Calculated properties

Task: estimate the DFT-PBEsol result for Ga5As2Sb3 (R3m) ((0001) biaxial strain, ε = +2%).
Answer: volume per atom 27 Å³/atom

Task: estimate the PW91 result for CsCl-type AlRu.
Answer: volume per atom 14 Å³/atom
When it is measured, the volume is 13.39 Å³/atom (diffraction).

Q: What does DFT-PBEsol give for ThSbSe (P4/nmm)?
A: The volume per atom is 26 Å³/atom.

Q: What does PET-OMAD-S (machine-learned potential) give for YSc2N3 (Immm)?
A: The volume per atom is 12 Å³/atom.

Task: estimate the DFT-PBE result for AgAl7 (P-6m2).
Answer: volume per atom 17 Å³/atom

Task: estimate the PET-OMat-S (machine-learned potential) result for cubic perovskite LaAlO3 ((110) biaxial strain, ε = -1.5%).
Answer: volume per atom 11 Å³/atom
Experimentally, unstrained LaAlO3 (Pm-3m) has a volume of 11.11 Å³/atom (diffraction).

Task: estimate the DFT-PBEsol result for HgCdSTe (P3m1) (under uniaxial strain of +0.75% in the [11-20] direction).
Answer: volume per atom 30 Å³/atom

Q: What does DFT (LDA) give for In2GaAlSe6 (Cm)?
A: The volume per atom is 24 Å³/atom.

Task: estimate the PET-OMat-S (machine-learned potential) result for rock-salt EuS (under uniaxial strain of -1.6% in the [111] direction).
Answer: volume per atom 25 Å³/atom
Experiment gives unstrained EuS (Fm-3m) a volume of 26.58 Å³/atom (diffraction).

Q: What does PET-OMat-S+D3(BJ) (machine-learned potential) give for Sn2ZrS6 (P-3m1)?
A: The volume per atom is 22 Å³/atom.

Task: estimate the PET-OMat-S (machine-learned potential) result for Sc2FeO3S (P-6m2) (remark: doubtful: it relaxed to a cell whose proportions differ from the given one's by over 8%).
Answer: volume per atom 16 Å³/atom

Q: What does Stillinger-Weber (force field) give for 4H-ZnS (P63mc) (starting from P63mc structure 2)?
A: The volume per atom is 20 Å³/atom.
Experiment gives it a volume of 19.81 Å³/atom (4-layer polytype, diffraction).

Q: What does MEAM (force field) give for MnNi4Co5 (P3m1)?
A: The volume per atom is 11 Å³/atom.

Task: estimate the DFT-PBE result for TiMn5Sn2 (Amm2) (+1.5% biaxial strain in the (100) plane) (remark: doubtful).
Answer: volume per atom 15 Å³/atom

Task: estimate the DFT-r2SCAN result for KLaSn2O6 (P4/mmm) (started as P4/mmm).
Answer: volume per atom 13 Å³/atom

Task: estimate the GFN1-xTB (tight binding) result for BN (F-43m) (+1% biaxial strain in the (001) plane).
Answer: volume per atom 6 Å³/atom
Experimentally, unstrained BN (F-43m) has a volume of 5.91 Å³/atom (diffraction).

Q: What does PET-MAD-S 1.6 (machine-learned potential) give for B2AlP2As (P3m1)?
A: The volume per atom is 15 Å³/atom.

Task: estimate the DFT-PBEsol result for PtSn4 (Ccce) ((001) biaxial strain, ε = -2%).
Answer: volume per atom 23 Å³/atom
In the lab, unstrained PtSn4 (Ccce) shows a volume of 23.39 Å³/atom (diffraction).

Q: What does DFT-r2SCAN give for Ba3MgNb2O9 (P-3m1) (at 5 GPa)?
A: The volume per atom is 13 Å³/atom.
When Ba3MgNb2O9 (P-3m1) at ambient pressure is measured, the volume is 13.64 Å³/atom (diffraction).

Task: estimate the DFT-PBEsol result for GeSiO4 (P-6m2) (remark: doubtful).
Answer: volume per atom 19 Å³/atom

Q: What does PET-OMat-S (machine-learned potential) give for Sr4Bi3 (I-43d)?
A: The volume per atom is 38 Å³/atom.
Measurements on it find a volume of 36.81 Å³/atom (diffraction).

Q: What does DFT-PBE give for Mg2PdZn (P4/mmm) (-3% uniaxial strain along [110])?
A: The volume per atom is 17 Å³/atom.

Task: estimate the DFT-PBE result for Ba2PbHf3O9 (P4/mmm).
Answer: volume per atom 15 Å³/atom

Task: estimate the DFT-r2SCAN result for Zn2SeTe (P3m1) (under uniaxial strain of -3.6% in the [0001] direction).
Answer: volume per atom 25 Å³/atom

Q: What does DFT-PBEsol give for InAl3N4 (P3m1) (at 2 GPa)?
A: The volume per atom is 12 Å³/atom.

Q: What does DFT-PBEsol give for AuSn8Sb (C222) (+0.75% biaxial strain in the (001) plane)?
A: The volume per atom is 27 Å³/atom.

Q: What does r²SCAN+rVV10 give for Sr3Fe2O5Br2 (I4/mmm) ((001) biaxial strain, ε = +1.5%) (remark: not the ground state)?
A: The volume per atom is 17 Å³/atom.
Experiment gives unstrained Sr3Fe2O5Br2 (I4/mmm) a volume of 16.56 Å³/atom (diffraction).

Q: What does rev-vdW-DF2 give for TiMoS3Se (P3m1) ((0001) biaxial strain, ε = -0.75%)?
A: The volume per atom is 19 Å³/atom.

Q: What does SevenNet-0+D3(BJ) (machine-learned potential) give for As2Se3 (P21/c)?
A: The volume per atom is 23 Å³/atom.
Measurements on it find a volume of 25.93 Å³/atom (diffraction).

Q: What does SevenNet-l3i5 (machine-learned potential) give for TeMoO6 (P4mm)?
A: The volume per atom is 14 Å³/atom.

Q: What does PBE+U give for BaP2Cr2O8 (P1)?
A: The volume per atom is 15 Å³/atom.

Q: What does DFT-PBEsol give for TiPtIr2Si4 (Pm) (-3% uniaxial strain along [001])?
A: The volume per atom is 15 Å³/atom.